{"formula": "SrNiO2", "sg": "Cmcm", "case": "collinear AFM, moments changing sign from one (100) plane to the next", "xc": "DFT (PBEsol)", "cell volume per atom [Å^3/atom]": 13.7, "lab value": "SrNiO2 (Cmcm): volume = 14.34 Å³/atom (diffraction)"}
{"formula": "ThSi", "sg": "Pm-3m", "xc": "r2SCAN+SOC", "cell volume per atom [Å^3/atom]": 24.0, "lab value": "ThSi (Pnma): volume = 24.08 Å³/atom (diffraction)"}
{"formula": "YScN2", "sg": "P4/mmm", "xc": "DFT (PBEsol)", "cell volume per atom [Å^3/atom]": 12.8}
{"formula": "Ba2SnTiO6", "sg": "Amm2", "xc": "rigid-ion Morse (force field)", "remark": "doubtful", "cell volume per atom [Å^3/atom]": 13.4}
{"formula": "ZnO", "sg": "P63/mmc", "xc": "PBE+D3(BJ)", "remark": "doubtful", "cell volume per atom [Å^3/atom]": 14.0, "lab value": "ZnO (P63mc): volume = 11.90 Å³/atom (298 K, diffraction)"}
{"formula": "rhombohedral In2O3", "case": "(0001) biaxial strain, ε = -1.6%", "xc": "PET-MAD-S 1.6 (machine-learned potential)", "cell volume per atom [Å^3/atom]": 12.5, "lab value": "unstrained In2O3 (R-3c): volume = 12.61 Å³/atom (diffraction)"}
{"formula": "Nb3RuN4", "sg": "P3m1", "case": "(0001) biaxial strain, ε = +0.75%", "xc": "DFT (PBEsol)", "cell volume per atom [Å^3/atom]": 10.6}
{"formula": "Ti3In2Ga3", "sg": "P-6m2", "xc": "DFT-LDA", "cell volume per atom [Å^3/atom]": 17.0}
{"formula": "BaSrPb2O6", "sg": "P4/mmm", "xc": "DFT (r2SCAN)", "cell volume per atom [Å^3/atom]": 15.5}
{"formula": "CoAg2Cu", "sg": "R3m", "case": "ε_[0001] = -2%, uniaxial", "xc": "PET-OMat-S (machine-learned potential)", "cell volume per atom [Å^3/atom]": 14.6}
{"formula": "AlB5N6", "sg": "Amm2", "xc": "PBE+D3(BJ)", "cell volume per atom [Å^3/atom]": 9.6}
{"formula": "ordered CdTe0.25S0.75", "sg": "P-43m", "case": "ε_[111] = +1.6%, uniaxial", "xc": "Stillinger-Weber (force field)", "cell volume per atom [Å^3/atom]": 27.2}
{"formula": "ordered MoS0.5Te1.5", "sg": "Imm2", "case": "(010) biaxial strain, ε = +1%", "xc": "optB88-vdW", "cell volume per atom [Å^3/atom]": 25.8}
{"formula": "BSc2N3", "sg": "P3m1", "xc": "DFT-LDA", "cell volume per atom [Å^3/atom]": 11.2}
{"formula": "CdSnSiGeO7", "sg": "P1", "case": "-2.4% uniaxial strain along [010]", "xc": "DFT (r2SCAN)", "cell volume per atom [Å^3/atom]": 12.4}
{"formula": "rock-salt CaTe", "sg": "Fm-3m", "xc": "DFT (r2SCAN)", "cell volume per atom [Å^3/atom]": 32.6, "lab value": "volume = 31.93 Å³/atom (diffraction)"}
{"formula": "TiWS3Se", "sg": "P3m1", "xc": "GFN1-xTB (tight binding)", "cell volume per atom [Å^3/atom]": 17.3}
{"formula": "HgZn3S4", "sg": "P3m1", "case": "+0.75% biaxial strain in the (0001) plane", "xc": "DFT (PBE)", "cell volume per atom [Å^3/atom]": 22.0}
{"formula": "CoPd2NiGe4", "sg": "Pm", "xc": "SevenNet-0 (machine-learned potential)", "remark": "doubtful: it relaxed to a cell whose proportions differ from the given one's by over 8%", "cell volume per atom [Å^3/atom]": 15.0}
{"formula": "Al", "sg": "Im-3m", "xc": "DFT (PBEsol)", "cell volume per atom [Å^3/atom]": 16.6, "lab value": "Al (Fm-3m): volume = 16.60 Å³/atom (diffraction)"}
{"formula": "perovskite NaZnF3", "case": "(001) biaxial strain, ε = +1.5%", "xc": "DFT (r2SCAN)", "cell volume per atom [Å^3/atom]": 11.7, "lab value": "unstrained NaZnF3 (Pnma): volume = 11.72 Å³/atom (293 K, diffraction)"}
{"formula": "Ba2SrTi3O9", "sg": "P4/mmm", "case": "ε_[100] = -3%, uniaxial", "xc": "PET-OMat-S (machine-learned potential)", "cell volume per atom [Å^3/atom]": 12.7}
{"formula": "BaSrHf2O6", "sg": "P4/mmm", "case": "+1% biaxial strain in the (110) plane", "xc": "DFT (PBEsol)", "cell volume per atom [Å^3/atom]": 14.2}
{"formula": "ErLa4V5", "sg": "P4/mmm", "xc": "DFT (PBE)", "cell volume per atom [Å^3/atom]": 25.3}